Calculated properties

In the lab, bulk BaPtSb (P-6m2) shows a band gap of 0 eV (a metal, no gap). According to r2SCAN, the (11-20) surface of BaPtSb [P-6m2] (9.2 Å film) has a calculated band gap of 0.00 eV.

At the PBE level, In3AlGa2N6 [P31m] shows a mean electron effective mass of 0.08 m_e.

According to r2SCAN+rVV10, PbSnSe2Te [R3m] has a density of states within about 0.2 eV of the Fermi level of 0.268 states/eV per atom.

At the PBE level, TiTaAlC [P-3m1] shows a formation energy of -0.67 eV/atom.

According to HSE06, a Bi_Sb^{×} center (site 4 of 5) in BiSb5Te9 [P1] (30-atom cell) has a calculated widest gap near the Fermi level of 0.561 eV and a calculated gap between filled and empty levels of 0.561 eV.

At the PBE+D3 level, a (001)-oriented distrontium cuprate surface [Immm] (19.1 Å film) shows a work function of 2.06 eV.

In experiments on bulk ZnSe0.5Te0.5 (alloy, F-43m), the band gap is 2.12 eV. At the PBEsol level, a (100)-oriented Zn2SeTe surface [Pmn2_1] (6.2 Å film) shows a calculated smallest direct gap of 2.231 eV.

According to optB86b-vdW, FeNiSe2 [P-3m1] has a calculated band gap of 0.00 eV.

When NaF (Fm-3m) is measured, the band gap is 11.5 eV. According to PBE+rVV10L, rock-salt NaF [Fm-3m] has a calculated band gap of 6.16 eV.

According to PET-OMat-S (machine-learned potential), Sn substituting for Ti (next to 6 N) in Ti2Nb2CN3 [Pmmm] (1 in 8) has a substitution energy of 5.53 eV.

At the PBE level, NiAl2 [Immm] shows a formation energy of -0.40 eV/atom.

According to PBEsol, a S_N center in In3NAs2 [P3m1] (1 in 4) has a density of states within about 0.4 eV of the Fermi level of 0.122 states/eV per atom.

According to PBEsol, a (100)-oriented CrCo2 surface [I4/mmm] (9.8 Å film) (remark: doubtful) has a work function of 4.50 eV.

According to PBEsol, YAgW2O8 [C2/m] has a density of 7.681 g/cm³, a mean distance to the nearest neighbour of 1.904 Å, a lattice constant a of 9.842 Å, a lattice constant b of 10.71 Å, a lattice constant c of 7.152 Å and a β of the conventional cell of 127.4 °.

At the r2SCAN level, a (10-10)-oriented PtAu surface [R-3m] (5.7 Å film) (remark: doubtful: it includes the strain energy of another functional's geometry) shows a surface energy of 1.44 J/m2.

At the rev-vdW-DF2 level, a freestanding sheet of Sn2BiSb3Te8 [Cm] (2 layers) shows an ionization energy of 4.91 eV.

According to PBE, a V_Si^{×} center (4-fold site) in CoNiSi4 [R-3m] (24-atom cell) has a mean outward shift of the defect site's first shell of neighbours of 0.022 Å and a largest shift of a host atom of 0.071 Å.

At the PET-OMAD-S (machine-learned potential) level, a Ti_Zn^{×} center in L12 TiZn3 [Pm-3m] (32-atom cell, Ti-rich) shows a formation energy of 0.15 eV.

At the r2SCAN level, a V_In^{×} center (12-fold site) in AuIn4 [I4/mmm] (25-atom cell) shows a mean outward shift of the defect site's first shell of neighbours of -0.095 Å and a largest shift of a host atom of 0.212 Å.

According to PBE+SOC, TaNbTe5Se3 [P1] (remark: doubtful: it includes the strain energy of another functional's geometry) has a formation energy of -0.36 eV/atom.

At the PBE level, a V_N^{×} center (site 4 of 4) in GeSi2N4 [P2_1/m] (28-atom cell) shows a mean outward shift of the defect site's first shell of neighbours of -0.051 Å and a largest shift of a host atom of 0.134 Å.

At the PBEsol level, an O_N center (next to 3 Si) in Hf3Si3N8 [R3] (1 in 16) shows a calculated widest gap near the Fermi level of 2.508 eV and a calculated gap between filled and empty levels of 0.000 eV.

According to LDA, WMoS4 [Pmma] (remark: doubtful: it includes the strain energy of another functional's geometry) has a formation energy of -1.07 eV/atom.

Experiment gives TaSi2 (P6222) a work function of 4.71 eV (298 K). At the PBE level, the (0001) surface of C40 TaSi2 [P6422] (13.1 Å film) shows a work function of 4.19 eV.

According to PW91, the (110) surface of CsCl-type RuSi [Pm-3m] (10.4 Å film) (remark: doubtful: it includes the strain energy of another functional's geometry) has a surface energy of 1.64 J/m2.

At the SevenNet-l3i5 (machine-learned potential) level, Hf2Pt5NiSi8 [Pm] shows a shear modulus (Hill average) of 17.95 GPa, a Young's modulus (Hill average) of 51.90 GPa, a Poisson's ratio (Hill average) of 0.446, a longitudinal speed of sound in a polycrystal of 4.159 km/s, a transverse speed of sound in a polycrystal of 1.302 km/s and an elastic Debye temperature of 175.8 K.

According to PBE, Pd6BiSb3Se4 [Cm] has a density of states within about 0.4 eV of the Fermi level of 0.342 states/eV per atom and an energy of mixing from Pd3Bi2Se2 and Pd3Sb2Se2 in the C2/m structure of -8.585 meV/atom.

At the LDA level, a (110)-oriented TaMo4 surface [I4/m] (14.9 Å film) shows a mean distance to the nearest neighbour of 2.635 Å, a distance between the film's outermost nuclei of 13.55 Å and a shortest distance between two atoms of 2.483 Å.

At the PBEsol level, a neutral Pb vacancy in SnPb2Ge3 [I-4m2] (30-atom cell) (remark: doubtful) shows a density of states within about 0.4 eV of the Fermi level of 0.340 states/eV per atom.

At the PBEsol level, the (100) surface of monoclinic CoGe [C2/m] (11.4 Å film) shows a mean distance to the nearest neighbour of 2.349 Å, a distance between the film's outermost nuclei of 10.06 Å and a shortest distance between two atoms of 2.287 Å.

According to PBEsol, a neutral Mg vacancy (6-fold site) in Mg3Cu2As2Te [P4/mmm] (32-atom cell) has a mean outward shift of the defect site's first shell of neighbours of 0.006 Å and a largest shift of a host atom of 0.142 Å.

According to SevenNet-0 (machine-learned potential), Cs2PbCdBrCl5 [Pmmm] (remark: doubtful: the cell and its end members may not have kept one structure) has an energy of mixing from Cs2PbCdBr6 and Cs2PbCdCl6 in the P4/mmm structure of -3.451 meV/atom.